With PBEsol, we obtain for Hf3Zr3N4O6 (Cm) (+2.25% shear strain between [001] and [100]) a conduction-band effective mass of 1.01 mₑ. With PBE, we obtain for BaFe2Al9 (P6/mmm) a maximum local spin moment of 0.000 μ_B. Calculations on Nb2C (P-3m1) (at 3 GPa) with PBE yield a relative volume variation of -1.315 %. With rigid-ion Morse (force field), we obtain for ZnSiO3 (R32) (remark: without LO-TO splitting) a highest-frequency Γ mode without LO–TO splitting of 920 cm^-1. With PBEsol, we obtain for ZrHfO4 (Cmmm) a ρ_calc of 7.368 g/cm3, a ⟨d_NN⟩ of 2.080 Å, a lattice constant a of 6.827 Å, a b of 6.842 Å, a cell length c of 3.220 Å and an avg. NN distance at the Zr site (6 neighbors) of 2.096 Å. Calculations on hexagonal CdTe (at 0.5 GPa) with PET-OMat-S+D3(BJ) (machine-learned potential) (remark: without LO-TO splitting) yield a highest-frequency Γ mode without LO–TO splitting of 151 cm^-1. In experiments on CdTe (F-43m) at ambient pressure, the highest zone-centre phonon is 141 cm⁻¹ (Raman scattering). With PBE, we obtain for Ta2GeTe (Imm2) (-3% biaxial strain in the (010) plane) an electronic density of states near the Fermi level (within about 0.2 eV) of 0.242 states/eV per atom, a mean carrier speed at the Fermi energy of 3.451 10⁵ m/s, an E_strain of 25.58 meV atom⁻¹ and an average in-plane normal stress (+ tensile, − compressive) of -7.040 GPa. With PBE, we obtain for AgMg2OH3 (P4/mmm) an electronic density of states near the Fermi level (within about 0.2 eV) of 0.074 states/eV per atom. With PBE+U, we obtain for K3VO3 (P213) a formation energy per atom of -1.88 eV/atom. With PBE, we obtain for Li3PO4 (Pnma) a conduction-band effective mass of 0.62 mₑ. With LDA, we obtain for Cu2CoSnSe4 (Fmm2) an electronic density of states near the Fermi level (within about 0.4 eV) of 0.603 states/eV per atom and a maximum local spin moment of 1.263 μ_B. Calculations on wurtzite MgTe (+3% uniaxial strain along [1-100]) with PET-OMAD-S (machine-learned potential) yield a mean atomic volume of 33.6 A^3/atom. When unstrained MgTe (P63mc) is measured, the volume is 32.42 Å³/atom (diffraction). With r²SCAN0, we obtain for Ga3P2Sb (Imm2) a calculated minimum direct energy gap of 2.225 eV. Experimentally, Ga3P2Sb (alloy, F-43m) has a band gap of 1.65 eV (film). Calculations on MgAl3B8 (Pmmm) with r2SCAN yield a mean atomic volume of 8.6 A^3/atom. With SevenNet-l3i5+D3(BJ) (machine-learned potential), we obtain for Cu10Hg2Sb4S13 (I-42m) (+2% biaxial strain in the (001) plane) a mean atomic volume of 19.4 A^3/atom. With PBEsol, we obtain for a sheet of Bi2Sb2SeTe5 (+0.75% uniaxial strain along a shortest lattice vector) an E_strain of 0.262 meV atom⁻¹ and an in-plane uniaxial stress (+ tensile, − compressive) of 0.434 N/m. Calculations on TaNbCN (P4/mmm) (+4.5% uniaxial strain along [001]) with r2SCAN yield a mean atomic volume of 11.3 A^3/atom. With PBEsol, we obtain for AuAg9In2 (P4/mmm) (-2.4% biaxial strain in the (100) plane) an average in-plane normal stress (+ tensile, − compressive) of -3.149 GPa. With PBE, we obtain for BiSmCuO4 (I4mm) a mean atomic volume of 14.0 A^3/atom. Calculations on Cd2MnO4 (Fmmm) with PBE yield a maximum local spin moment of 2.608 μ_B. With PBE, we obtain for CuGaTe2 (I41/amd) an electronic density of states near the Fermi level (within about 0.2 eV) of 0.574 states/eV per atom and a relative total energy (I-42d phase taken as zero) of 171.8 meV atom⁻¹. Calculations on ZrC (P63mc) (started as P63mc (form 1)) with PBEsol yield a formation energy per atom of -0.30 eV/atom. In the lab, ZrC (fcc metal sublattice, Fm-3m) shows a formation enthalpy of -197 kJ/mol (298 K). With PBEsol, we obtain for hexagonal Rb3Sb (P63/mmc) a lattice constant a of 6.288 Å, a cell length c of 11.13 Å, a ρ_calc of 3.295 g/cm3, a ⟨d_NN⟩ of 3.663 Å, a minimum distance from Rb to its nearest neighbors of 3.630 Å and a maximum first-shell bond length around rubidium of 4.084 Å. When it is measured, a = 6.29, c = 11.17 Å (Na3As type). When Rb3Sb (cubic) is measured, the density is 3.64 g/cm³ (X-ray density). With TPSS, we obtain for Sr2TiTaO6 (P4/mmm) (remark: doubtful: it includes the strain energy of another functional's geometry) a formation energy per atom of -3.10 eV/atom.